Computed values

With r2SCAN meta-GGA, we obtain for Nb4InB6S2 (P-6m2) a volume of 12.6 Å³ per atom.

With DFT (PBEsol), we obtain for CuIn31P31I (R3m) a volume of 25.4 Å³ per atom.

Calculations on AcAs (Fm-3m) (ISPIN = 1) with r2SCAN meta-GGA yield a volume of 33.4 Å³ per atom.

With DFT-LDA, we obtain for anti-CdI2-type Ti2O (P-3m1) a volume of 11.6 Å³ per atom.

With r2SCAN meta-GGA, we obtain for Ti2NbRh2Au2 (I4/mmm) a volume of 16.0 Å³ per atom.

With HSE06 hybrid DFT, we obtain for TiSiO4 (Cmcm) a volume of 10.9 Å³ per atom.

With r2SCAN+rVV10, we obtain for CsRu4GaAl2Ge (P4/nmm) a volume of 17.8 Å³ per atom.

With r2SCAN+U, we obtain for Ba2In2O5 (Pnma) a volume of 17.0 Å³ per atom. Experimentally, Ba2In2O5 (Ima2) has a volume of 16.97 Å³/atom (diffraction).